compound & symmetry & system & functional & remark & result & measured \\
\hline
BaSr2Ti2SnO9 & P3m1 & - & DFT-PBEsol & - & calculated band gap 2.44 eV & - \\
rock-salt PbSe & Fm-3m & neutral Pb interstitial, 32-atom cell & HSEsol & - & total spin moment m_s of the cell 2 μB; max. atomic spin moment m_s 0.317 μB & - \\
Ta4C3 & R3m & neutral C vacancy defect (Vac_C) (site 1 of 3), 28-atom supercell & DFT-PBE & - & density of states within about 0.4 eV of the Fermi energy 0.411 states/eV per atom & - \\
hexagonal lutetium oxide (0001) surface & - & film thickness 17.3 Å & DFT-PBE & - & E_vac − E_CBM 2.67 eV & Lu2O3 (Ia-3): electron affinity = 2 eV \\
indium monosulfide & - & substitutional P impurity at the S site (P_S) in a sheet, dopant: P, 12.5% & DFT-HSE06 & doubtful & E_vac − E_CBM 5.76 eV & - \\
Zr4N4Cl3I & - & 2D sheet & DFT-PBEsol & doubtful & E_vac − E_CBM 4.78 eV & - \\
Ta2WS6 & Cm & 2D sheet, 1-layer slab & PBE+D3(BJ) & - & cleavage energy E_cl 0.57 J m-2 & - \\
Li4OI2 & I4/mmm & - & PBE+D3(BJ) & - & cell length a 4.032 Å; lattice parameter c 14.83 Å; density 4.100 g/cm³; average nearest-neighbor distance 2.194 Å; mean spacing of neighbouring layers 7.415 Å & - \\
zinc silicon nitride (11-20) surface & R-3m & film thickness 8.5 Å & PET-OMat-S (machine-learned potential) & - & surface energy σ 1.37 J m-2 & - \\
BaWO4 & I41/amd & (110) surface, 5.7 Å film & DFT-PBE & - & E_vac − E_CBM 1.99 eV & - \\
antimony selenide & - & substitutional I impurity at the Se site (I_Se) (site 1 of 3) in a sheet, dopant: I, 16.7% & WC & doubtful & work function Φ 4.31 eV & - \\
ZrV2CN2 (11-20) surface & P3m1 & film thickness 7.6 Å & DFT-r2SCAN & - & density of states within about 0.2 eV of the Fermi energy 0.441 states/eV per atom & - \\
rocksalt vanadium carbide & Fm-3m & substitutional P impurity at the C site (P_C), substituted fraction x = 1/16 & PW91 & - & density of states within about 0.4 eV of the Fermi energy 0.529 states/eV per atom & - \\
In2Ga2P3As & Cmm2 & - & DFT-r2SCAN & - & G_VRH 41.55 GPa; VRH Young's modulus 104.9 GPa; Poisson's ratio (Hill) 0.262; theoretical Vickers hardness (H_v, empirical model) 6.274 GPa; longitudinal wave speed c_L in a polycrystal 5.214 km/s; polycrystalline transverse sound velocity 2.961 km/s & - \\
Hf2Zr3NbN6 & P3m1 & Ta substituting for Nb, 1 in 4 & DFT-r2SCAN & doubtful: it includes the strain energy of another functional's geometry & ΔE_sub 0.05 eV & - \\
ZrTe2O8 & P-3m1 & - & DFT (LDA) & doubtful: it includes the strain energy of another functional's geometry & enthalpy of formation -1.56 eV atom⁻¹ & - \\
WTiO4 & Pmma & - & optB86b-vdW+U & - & density of states within about 0.4 eV of the Fermi energy 0.314 states/eV per atom & - \\
molybdenum phosphide & P3m1 & neutral Mo vacancy defect (Vac_Mo), biaxially strained by +1.2% in the (0001) plane, supercell of 36 atoms, phosphorus-rich & DFT-PBEsol & - & defect formation energy 0.97 eV & - \\
titanium dioxide-B (001) surface & - & film thickness 12.4 Å & DFT (LDA) & - & E_vac − E_VBM 7.22 eV & TiO2 (P42/mnm): ionisation energy = 7.36 eV (single crystal, (001) face, photoelectron spectroscopy) \\
Be2Cd2HgTe5 & R3m & - & PBE+D3(BJ) & doubtful: it includes the strain energy of another functional's geometry & enthalpy of formation -0.09 eV atom⁻¹ & - \\
CdI2-type hafnium disulfide & - & with +3% equibiaxial strain applied parallel to (0001) & DFT (LDA) & - & calculated width of the largest electronic gap close to E_F 0.895 eV; calculated energy of the lowest unoccupied state relative to the highest occupied state 0.895 eV & unstrained HfS2 (1T octahedral layered, P-3m1): band gap = 1.96 eV \\
Ge7C & P-3m1 & substitutional B impurity at the C site (B_C), dopant: B, 16.7% & GFN1-xTB (tight binding) & doubtful: this method may have relaxed the cell to another structure than the given one & density of states within about 0.4 eV of the Fermi energy 0.174 states/eV per atom & - \\
CaPbF4 & P21/m & (010) surface, 7.5 Å film & HSE06@PBE & - & E_vac − E_VBM 7.72 eV & - \\
calcium manganite (100) surface & Pnma & film thickness 10.6 Å & DFT (LDA) & not the ground state & E_vac − E_CBM 5.31 eV & - \\
fcc cobalt (001) surface & - & film thickness 15.6 Å & vdW-DF-cx & - & work function Φ 4.47 eV & Co (fcc, Fm-3m): work function = 5 eV \\
NaAgAu2F8 & I422 & - & DFT-PBEsol & - & polycrystalline transverse sound velocity 1.570 km/s; elastic-constant Debye temperature T_D 216.2 K & - \\
Sn2GeSi & R3m & - & PET-OMAD-S (machine-learned potential) & - & mean atomic volume 27.7 Å^3/atom & - \\
cesium hexafluorozirconate & P-3m1 & - & DFT-PBEsol & - & enthalpy of formation -3.44 eV atom⁻¹ & - \\
15R-SiC & R3m & - & DFT-PBE & - & cell length a 3.094 Å; lattice parameter c 37.97 Å & a = 3.07 Å (15R, 298 K) \\
NbSeSBr2 & C2/m & 2D sheet, 1-layer slab & HSE06@PBE & - & calculated band gap 2.03 eV & - \\
Ti12Al3InN4 & Im-3m & - & optB88-vdW & doubtful: it includes the strain energy of another functional's geometry & enthalpy of mixing ΔH_mix from the Pm-3m end members Ti3AlN and Ti3InN 1.317 meV atom⁻¹ & - \\
MoWS4 & P-6m2 & neutral Mo vacancy, 24-atom cell & PBE+D3(BJ) & doubtful: the moment doesn't fit the electron count, so bands are partly filled on this k-mesh & total spin moment m_s of the cell 1.812 μB; max. atomic spin moment m_s 0.191 μB & - \\